Within r²SCAN, monoclinic tin arsenide (space group C2/m, No. 12) is found to have an incompressibility of 25 GPa.
Within r²SCAN, monoclinic sodium palladium phosphide (Na₂Pd₅P₃) (space group C2/c, No. 15) is found to have a maximum zone-center phonon frequency without the nonanalytic correction of 384 cm^-1 and a frequency of the lowest-lying optical mode of -37 cm^-1.
rhombohedral Li₂HfTiRh₂GeSi (space group R3m, No. 160) was studied in r2SCANh, where its calculated direct gap E_g^dir equals 2.09 eV, its mass density equals 8.18 g/cm^3 and its decomposition energy (negative if stable) equals -9 meV atom⁻¹.
Within r²SCAN, tetragonal niobium molybdenum selenide (Nb₂MoSe) (space group P4/nmm, No. 129) (spin-orbit: if heavy) is found to have a r2SCAN logarithmically averaged phonon energy ħω_log, with the spin-orbit coupling correction if any of 17.2 meV, a clean-limit λ_L (r2SCAN, SOC-corrected where applicable) of 73 nm, a ξ_clean (r²SCAN, incl. spin-orbit coupling correction, if any) of 28 nm, a r2SCAN pairing gap variation over the Fermi surface, with spin-orbit correction if any of 54 % and a λ × mean-squared phonon energy from r2SCAN (SOC correction included, if any) of 337 meV².
trigonal lead perrhenate (space group P-3, No. 147) was studied in r²SCAN (remark: without LO-TO splitting), where its highest optical phonon frequency at Γ equals 1010 cm^-1.
tetragonal intermetallic MoZnGa₂ (space group I4/mmm, No. 139) was studied in OFR2, where its mass density equals 8.67 g/cm^3 and its electronic DOS g(E_F) equals 0.10 per eV per atom.
orthorhombic tantalum vanadium oxide (TaVO₄) (space group Pmm2, No. 25) was studied in r2SCAN+U, where its mass density equals 7.36 g/cm^3 and its decomposition energy (negative if stable) equals 18 meV atom⁻¹.
Within HSE06+D3, BaBiO2I (space group I41/amd) is found to have a volume per atom of 23.9 Å^3/atom. As measured, BaBiO2I (Cmcm) has a volume of 24.69 Å³/atom (diffraction).
Within r2SCAN+U, cubic Ni₄CoGeO₈ (space group F-43m, No. 216) is found to have a formation energy of -1.36 eV/atom.
Within r2SCAN+rVV10, tetragonal SiO(SO₃) (space group I-4, No. 82) is found to have a net magnetization of 0.00 μB per atom.
monoclinic uranium niobium oxide (UNbO₅) (space group C2/m, No. 12) was studied in r²SCAN, where its max. atomic moment equals 0.83 Bohr magnetons, its magnetisation μ_0M equals 0.00 T and its energy gain of the FM state over the most stable alternative spin configuration equals -2.3 meV per magnetic atom.
Within r2SCAN+U, with Ce³⁺ and U = 5 eV, rhombohedral LiBa₃CeMgCd₄As₇ (space group R3m, No. 160) (U: 5, valence: 3) is found to have a highest filled 4f level in r2SCAN+U of -2.2 eV and a lowest empty 4f level in r2SCAN+U of 3.5 eV.
rhombohedral platinum(II) iodide (space group R-3, No. 148) was studied in r2SCAN+rVV10, where its largest principal value of the r2SCAN BTE lattice thermal conductivity tensor at room temperature equals 0.84 W/m-K.
cubic intermetallic TaZn₂ (space group Fd-3m, No. 227) (spin-orbit: if heavy) was studied in the Boltzmann equation for a metal (r2SCAN, scaled by Ziman's formula, with PBEsol's spin-orbit correction), where its phonon contribution to the resistivity at 77 K from Ziman's formula with the r2SCAN functional and any spin-orbit coupling (SOC) correction equals 3.12 μΩ cm.
tetragonal zinc tantalate (space group P4₂/mnm, No. 136) was studied in r²SCAN, where its G equals 91 GPa and its Young's modulus E equals 237 GPa.
Within r²SCAN, the (11-1) surface of TlBaLaSc2Se2S4 (space group Cc) is found to have a surface energy of 0.50 J m-2.
Within r2SCAN+rVV10, the (100) face of tetragonal cadmium chromium telluride (CdCr₂Te₃) (space group I-4m2, No. 119) is found to have a surface energy of 0.41 J m-2.
Th2ZrS6 (space group P-62m) was studied in HSE, where its calculated direct gap E_g^dir equals 0.65 eV.
Within r²SCAN, orthorhombic ruthenium vanadium oxide (RuVO₄) (space group Cmmm, No. 65) is found to have a volume per atom of 10.1 Å^3/atom.
KAcTe2 (space group Fd-3m) was studied in r2SCAN+rVV10, where its calculated electronic band gap equals 2.06 eV.
monoclinic Cd₂Sn₂SbP₃ (space group C2, No. 5) was studied in derived from AMSET without the carriers' screening of phonons (r2SCAN's bands fitted to HSE06's, with spin-orbit coupling), and from the phonons' Boltzmann equation (r2SCAN+rVV10), where its zT_max (n-type, 300 K, calculated κ_lat) equals 0.03.
monoclinic hafnium titanate (space group P2₁, No. 4) was studied in r2SCAN with the gap of HSE06, with independent particles, where its film extinction coefficient at 365 nm equals 0.00 and its refractive index n of the film at 365 nm equals 2.49.
rhombohedral Cu₆SnTa₆SiO₂₂ (space group R-3, No. 148) was studied in r2SCAN+U, where its formation energy equals -2.39 eV/atom.
monoclinic Ba₂WO₄(O₂) (space group P2₁/c, No. 14) was studied in r2SCAN+rVV10, where its formation energy equals -2.54 eV/atom.